Simulation summary

Compound; Symmetry; System; Theory; Remark; Result; experimental value
monoclinic CsRbAl2S4; C2; -; r²SCAN; -; "mass density 2.766 g cm⁻³; average nearest-neighbor distance 2.595 Å; unit-cell edge length a 7.469 Å; b lattice parameter 12.11 Å; c-axis length 5.766 Å; β angle of the conventional unit cell 112.7 °"; -
Y4CSeS2; P2/m; -; r²SCAN; -; V/N 20.9 Å³/atom; -
BaYB2O6; R-3; -; r²SCAN; doubtful: the average over energy may be far from the value at the Fermi level itself, and can even change the other way; N(E) within ~0.2 eV of EF 0.861 states/eV per atom; -
cubic Ni3PdTl8; Pm-3m; -; WC; doubtful; N(E) within ~0.4 eV of EF 0.536 states/eV per atom; -
L12 Fe3Ga; -; +4.5% shear, axes [001] and [110]; GGA-PBEsol; -; net magnetic moment μ 1.71 μB/atom; -
Sr2RuH6; Fm-3m; +2% biaxial strain in the (001) plane; r2SCAN+D3(BJ)-ATM; -; V/N 12.4 Å³/atom; unstrained Sr2RuH6 (Fm-3m): volume 12.19 Å³/atom (diffraction)
monoclinic K3GeSe3; C2/m; -; r²SCAN; -; "unit-cell edge length a 9.085 Å; b lattice parameter 12.91 Å; c-axis length 8.474 Å; mass density 3.194 g cm⁻³; average nearest-neighbor distance 2.777 Å; β angle of the conventional unit cell 116.7 °"; K3GeSe3 (phase not stated): density 3.23 g/cm³ (single crystal, directly measured)
YPdZn4; R3m; -; r²SCAN; -; lowest optical phonon frequency at Γ (imaginary shown as negative) 75.23 cm⁻¹; -
tetragonal Au3AgCu2; P4/mmm; -; HSE06; -; V/N 15.7 Å³/atom; -
FeMnPt3Ni4; Imm2; -; MACE-MPA-0 (machine-learned potential); -; ΔHf -0.15 eV atom⁻¹; -
triclinic AgSb3S6; P-1; at the lattice parameters of AgBi3S6; GGA-PBEsol; "doubtful: differences from other cells or methods may come from unequal k-meshes, smearings or other settings; without LO-TO splitting"; highest Γ-point phonon frequency 309 cm⁻¹; -
Ti3Te; Pm-3m; -; optB88-vdW; doubtful; average vF 2.330 10⁵ m/s; -
Bi4P2Se3S; Cm; -; PET-OMAD-S (machine-learned potential); -; Debye temperature (elastic) 179.4 K; -
rhombohedral GaAlN2; R3m; (10-10) biaxial strain, ε = +1%; PET-OMat-S (machine-learned potential); -; "energy relative to the unstrained structure 2.650 meV per atom; average in-plane stress (σxx + σyy)/2 (tensile > 0) 3.756 GPa"; -
orthorhombic ScInZnSe3; Cmcm; (010) biaxial strain, ε = +2%; rev-vdW-DF2; -; calculated Eg^dir 1.224 eV; -
Fe2P-type Pd2Ge; -; (0001) biaxial strain, ε = +1%; HISS; -; "N(E) within ~0.2 eV of EF 0.174 states/eV per atom; energy relative to the unstrained structure 1.657 meV per atom; average in-plane stress (σxx + σyy)/2 (tensile > 0) 1.620 GPa"; -
rhombohedral Mg3ZrRh4; R-3m; -; SCAN; doubtful: it includes the strain energy of another functional's geometry; ΔHf -0.78 eV atom⁻¹; -
RhGaS; Pmn21; +1% uniaxial strain along [010]; HSE06; -; "unit-cell edge length a 2.896 Å; b lattice parameter 5.449 Å; c-axis length 6.125 Å; mass density 7.032 g cm⁻³; average nearest-neighbor distance 2.332 Å; shortest center-to-vertex distance in the S coordination polyhedron 2.274 Å"; -
monoclinic MgV2Cl6; C2/m; -; r2SCAN+D3(BJ); not the ground state; lowest optical phonon frequency at Γ (imaginary shown as negative) 81.88 cm⁻¹; -
orthorhombic BaYAgSe3; Cmcm; -; HISS+SOC; -; calculated bandgap 2.32 eV; -
rhombohedral Zn2SnSiO6; R3; (11-20) biaxial strain, ε = +3.6%; GGA-PBEsol; -; "lowest optical phonon frequency at Γ (imaginary shown as negative) 85.75 cm⁻¹; direction-averaged optical dielectric constant 4.725; polarization-averaged long-wavelength refractive index 2.174"; -
tetragonal K2BiO3F; I4mm; -; HSE06; -; ΔHf -1.49 eV atom⁻¹; -
orthorhombic AgGaSTe; I2_12_12_1; -; rev-vdW-DF2; -; ΔHf -0.38 eV atom⁻¹; -
trigonal Hf2Se3Te; P3m1; -2.25% uniaxial strain parallel to [1-100]; optB88-vdW; -; N(E) within ~0.2 eV of EF 0.189 states/eV per atom; -